cubic perovskite BaNbO3 (No. 221) / CHGNet 0.3.0 (machine-learned potential) / B0 139 GPa
Al8Te2Se3S3 (No. 8), biaxially strained by -1.5% in the (100) plane / PBE0@PBE / theoretical VBM–CBM gap 2.4 eV
ordered W0.5Mo0.5N (No. 156), (0001) biaxial strain, ε∥ = -3%, ε⊥ = 0 / PET-OMat-S (machine-learned potential) / strain energy 53.85 meV per atom / ⟨σ∥⟩ (tension positive) -30.21 GPa
Al4ZrC4 (P-3m1), -3% uniaxial strain along [1-100] / SevenNet-0 (machine-learned potential) / strain energy 8.325 meV per atom / uniaxial stress (tension positive) -7.324 GPa
α-PbF2 (No. 62), (001) biaxial strain, ε∥ = +3.6%, ε⊥ = 0 / DFT (PBEsol) (remark: doubtful) / electron effective mass 0.84 m_0
19H-SiC, biaxially strained by +1.2% in the (0001) plane / Vashishta (force field) / atomic volume 10 Å^3/atom [measured: unstrained SiC (P3m1): volume 10.34 Å³/atom (diffraction)]
La2Ag3Cu3Al4 (No. 38), -1.6% [010] uniaxial strain / PET-OMAD-S (machine-learned potential) / atomic volume 18 Å^3/atom
RbYOSe (No. 25) / MACE-MPA-0 (machine-learned potential) (remark: doubtful: it relaxed to a cell whose proportions differ from the given one's by over 8%) / atomic volume 30 Å^3/atom
monoclinic HfO2 (No. 14), biaxially strained by +1% in the (010) plane / DFT (PBEsol) (remark: doubtful) / orientationally averaged effective hole mass (harmonic average) 2.374 m_0
Ga6P5As (P3m1) / DFT (r2SCAN) (remark: without LO-TO splitting) / ω_max(Γ) 388 cm^-1
TiBiRu2O6 (No. 146) / PET-OMat-S (machine-learned potential) (remark: without LO-TO splitting) / ω_max(Γ) 571 cm^-1
InGa3Se3S (No. 156) / HSE06@PBE / theoretical minimum vertical band gap 1.415 eV
ordered Hg0.25Zn0.75Se (No. 156) / DFT (r2SCAN) / lowest zone-center optical phonon frequency (negative if imaginary) 25.75 cm^-1
Pb2NbTiO6 (No. 123) / HSE03 / theoretical VBM–CBM gap 0.0 eV
ordered Sn0.5Si0.5O2 (No. 65), under +4.5% shear between [001] and [010] / DFT (r2SCAN) / orientationally averaged effective hole mass (harmonic average) 1.367 m_0 / strain energy 5.297 meV per atom / τ 3.829 GPa
Ti2ZrNbGe2Si6 (C222), +1.6% biaxial strain in the (010) plane / PET-OMat-S (machine-learned potential) / atomic volume 16 Å^3/atom
fluorite-type PtAl2, biaxially strained by +2% in the (001) plane / DFT (PBE) / lowest zone-center optical phonon frequency (negative if imaginary) 218.6 cm^-1
SiF4 (No. 139), 2 GPa / HSE06@PBE / theoretical VBM–CBM gap 9.1 eV
Ca2MgF6 (P-3m1) / DFT (PBE) / theoretical minimum vertical band gap 6.798 eV
HgCdSnSe2S2 (No. 5) / PET-OMAD-S (machine-learned potential) / lowest zone-center optical phonon frequency (negative if imaginary) 40.71 cm^-1
MgCdNF (No. 156) / DFT (PBE) / Voigt–Reuss–Hill shear modulus 20.86 GPa / VRH Young's modulus 56.79 GPa / single-crystal elastic constant C11 99.47 GPa / single-crystal elastic constant C12 64.21 GPa / single-crystal elastic constant C13 47.29 GPa / single-crystal elastic constant C33 99.04 GPa
Ba2ZrSnO6 (P4/mmm) / MACE-MPA-0 (machine-learned potential) / single-crystal elastic constant C44 79.18 GPa
BaFe2OS2 (No. 59) / SCAN / total magnetic moment per atom 1.3 Bohr magnetons per atom
Si, 3 GPa / AM05 / theoretical VBM–CBM gap 0.5 eV [measured: Si (cubic, Fd-3m) at ambient pressure: band gap 1.11 eV]